First-principles data

Mg2Pd (I4/mmm) (keeping the Ti2Pd lattice) was studied in r²SCAN, where its density of states within about 0.2 eV of the Fermi level equals 0.317 states/eV per atom, its mean Fermi velocity equals 8.871 10⁵ m/s, its Drude plasma energy (mean over directions) equals 7.257 eV, its Drude plasma energy (in the basal plane) equals 7.606 eV, its Drude plasma energy (along c) equals 6.505 eV and its resistivity times mean free path, ρλ (mean over directions) equals 9.825 10⁻¹⁶ Ω m².
Within revPBE0, Cd2Hg2ZnS5 (Cm) is found to have a theoretical smallest direct gap of 2.147 eV.
Within GGA-PBEsol, ScTiAg4Al2 (P4/mmm) (remark: without LO-TO splitting) is found to have a highest zone-center phonon frequency of 268 cm⁻¹.
Within GGA-PBEsol, Cu2InScSe3S (P1) (remark: doubtful) is found to have a mean electronic relative permittivity of 10.17 and a long-wavelength refractive index (mean over directions) of 3.189.
HfZrSnSe6 (P312) was studied in PET-OMat-S+D3(BJ) (machine-learned potential), where its lowest optical phonon at the zone centre (negative if imaginary) equals 40.92 cm⁻¹.
Within PET-OMat-S (machine-learned potential), Ba2SiS4 (barium thiosilicate) (P2_1/m) is found to have a bulk modulus of 26 GPa.
Within SCAN, quaternary Heusler MnCoNiSn (F-43m) is found to have a net magnetic moment of 1.5 μB per atom. In the lab, it shows a saturation moment per atom of 1.2 μB (5 K, magnetisation isotherm to 50 kOe).
Ga2Al2PSb3 (P3m1) was studied in PET-MAD-S 1.6 (machine-learned potential) (remark: without LO-TO splitting), where its highest zone-center phonon frequency equals 408 cm⁻¹.
SrCO3 (strontium carbonate) (P2_1/m) was studied in LDA, where its formation energy equals -2.6 eV per atom. Experiment gives SrCO3 (Pnma) a formation enthalpy of -1220.1 kJ/mol, or -2.5291 eV/atom (298 K).
Within r²SCAN+rVV10, CaVB4 (P6/mmm) is found to have a volume of 10 Å³ per atom.
HfWRuC (P-6m2) (on the lattice of TiWRuC) was studied in OFR2, where its density of states within about 0.2 eV of the Fermi level equals 0.427 states/eV per atom.
ZrRuGa (P-62m) was studied in GGA-PBEsol, where its lowest optical phonon at the zone centre (negative if imaginary) equals 105.4 cm⁻¹, its resistivity from phonons at 300 K (in the basal plane) equals 85.37 μΩ cm, its resistivity from phonons at 300 K (along c) equals 52.88 μΩ cm, its electron-phonon coupling constant λ equals 0.289 and its electrons' mean free path at 300 K equals 6.055 nm.
HfNb3C2P2 (P3m1) was studied in GGA-PBEsol, where its density of states within about 0.2 eV of the Fermi level equals 0.244 states/eV per atom, its shear modulus (Hill average) equals 151.0 GPa, its Young's modulus (Hill average) equals 371.8 GPa, its elastic constant C11 equals 381.5 GPa, its elastic constant C12 equals 121.5 GPa and its elastic constant C13 equals 167.2 GPa.
YZrFeAl3 (R3m) was studied in r²SCAN, where its formation energy equals -0.4 eV per atom.
Within GGA-PBEsol, ZrRuPdSi2 (I-4m2) is found to have a density of states within about 0.2 eV of the Fermi level of 0.416 states/eV per atom, a shear modulus (Hill average) of 92.89 GPa, a Young's modulus (Hill average) of 240.6 GPa, an elastic constant C11 of 301.8 GPa, an elastic constant C12 of 145.9 GPa and an elastic constant C13 of 131.8 GPa.
Ru3Pd3Ge2Si (P-6) was studied in GGA-PBEsol, where its bulk modulus equals 206 GPa.
AgGeSb (P6_3mc) (keeping the NaGeSb lattice) was studied in r²SCAN (remark: without LO-TO splitting), where its highest zone-center phonon frequency equals 182 cm⁻¹.
KNaMg2P2 (P4mm) was studied in r²SCAN, where its mean electronic relative permittivity equals 5.702, its long-wavelength refractive index (mean over directions) equals 2.388 and its birefringence (extraordinary less ordinary index) equals -0.200.
Within r²SCAN, Hf4Nb4MgIn (Cmmm) is found to have a lowest optical phonon at the zone centre (negative if imaginary) of 75.55 cm⁻¹.
Sc2TeSe (P63/mmc) was studied in r²SCAN, where its density of states within about 0.2 eV of the Fermi level equals 0.411 states/eV per atom.
CaLaAuCu (F-43m) was studied in HSE12, where its density of states within about 0.2 eV of the Fermi level equals 0.494 states/eV per atom and its mean Fermi velocity equals 6.540 10⁵ m/s.
MgZnSSe (Pmm2) (+2% biaxial strain parallel to (001)) was studied in MS0, where its volume equals 23 Å³ per atom.
Within HSE, YAl3O6 (R3) (+1.5% uniaxial strain along [0001]) is found to have a theoretical band gap of 7.0 eV.
Sc3Ti3Ru2Al4 (I4/mmm) was studied in SevenNet-0 (machine-learned potential), where its shear modulus (Hill average) equals 23.51 GPa, its Young's modulus (Hill average) equals 65.70 GPa, its highest zone-centre vibration of the computed cell equals 253.2 cm⁻¹, its energy of mixing from Sc3RuAl2 and Ti3RuAl2 in the P4/mmm structure equals 4.081 meV/atom, its Poisson's ratio (Hill average) equals 0.397 and its longitudinal speed of sound in a polycrystal equals 5.385 km/s.